We ran MACE-MPA-0 (machine-learned potential) on orthorhombic Co₂PtNi₅ (Cmmm, no. 65) and found that its bulk modulus B is 220 GPa. When Ni3Sn4 (C2/m) is calculated with DFT (PBEsol), the shortest Ni–neighbor distance in the first coordination shell is 2.518 Å and the longest Ni bond length in the first coordination shell is 2.732 Å. We ran DFT (PBEsol) on brookite TiO₂ and found that its a is 5.122 Å, its lattice parameter b is 9.171 Å, its lattice parameter c is 5.442 Å, its ρ_calc is 4.151 g/cm³ and its mean nearest-neighbour distance is 1.876 Å. Experimentally, TiO2 (Pbca) has a = 5.138 Å (single crystal, 298 K, single-crystal X-ray diffraction, on the paper's own axes) and a density of 4.17 g/cm³ (brookite, theoretical density). When delta-MoN (P63mc) (+2% biaxial strain in the (0001) plane, other dimensions held) is calculated with rev-vdW-DF2, the average DOS within approximately ±0.4 eV of the Fermi level is 0.392 states/eV per atom. We ran EAM (force field) on TiW (Cmmm) (-3% biaxial strain in the (001) plane, other dimensions held) and found that its frequency of the lowest Γ-point optical mode (negative values denote imaginary frequencies) is 108.2 cm^-1. We ran DFT (PBE) on trigonal Mg₂AsI (P3m1, no. 156) and found that its volume is 27.3 Å3/atom. When a two-dimensional (2D) nanosheet of SnNiBr₄ (constrained to the CoNiBr₄ lattice) is calculated with DFT (PBEsol), the mean nearest-neighbour distance is 2.606 Å, the thickness t measured between outermost atomic centres is 3.693 Å and the ⟨d_NN⟩ (Sn site, 6-fold coordination) is 2.830 Å. We ran revPBE on tetragonal TlGaBi₂ (P4/mmm, no. 123) (external pressure of 1.5 GPa) and found that its volume is 30.0 Å3/atom.